Calculations on Cs2CaH4 in I4/mmm with DD-r²SCANH yield a computed band gap of 5.62 eV. As measured, MgAl2O4 (Fd-3m) has a volume of 9.45 Å³/atom (diffraction). With r²SCAN+D3(BJ)-ATM, we obtain for MgAl2O4 spinel in Fd-3m a volume of 9.4 Å³ per atom. With HSE06, we obtain for Pb4Ta2O9 in P63/m a computed band gap of 3.83 eV. With HISS, we obtain for Pt2Au in I4/mmm a computed band gap of 0.00 eV. Measurements on unstrained TiTe2 (P-3m1) find a volume of 26.76 Å³/atom (diffraction). Calculations on CdI2-type TiTe2 (+1.5% uniaxial strain parallel to [1-100]) with HSE06+D3(BJ) yield a volume of 24.7 Å³ per atom. With TM, we obtain for InNi2Si2 in I4/mmm (on the lattice of MgNi2Si2) a density of states within about 0.2 eV of the Fermi level of 0.548 states/eV per atom. Calculations on Rb2Na2STe in P4mm with HLE17 yield a mean electron mass of 0.33 electron masses. Calculations on V5Ni in P2/m ((001) biaxial strain, ε_∥ = +1.5%, ε_⊥ = 0) with PET-OMat-S (machine-learned potential) yield an energy relative to the unstrained cell of 6.962 meV/atom and a mean in-plane stress, positive in tension of 5.590 GPa. With PET-OMat-S (machine-learned potential), we obtain for HgSb2 in I4122 (remark: without LO-TO splitting) a top optical phonon of 156 cm⁻¹. As measured, LaMg (Pm-3m) has a volume of 31.05 Å³/atom (diffraction). With optB88-vdW, we obtain for LaMg in Imma a volume of 31.5 Å³ per atom. With CAM-B3LYP, we obtain for Mg2LaTaO6 in R-3 a bulk modulus of 165 GPa. Calculations on Fe2Co in P-3m1 ((0001) biaxial strain, ε_∥ = +3%, ε_⊥ = 0) with HSE06 yield a computed band gap of 0.00 eV.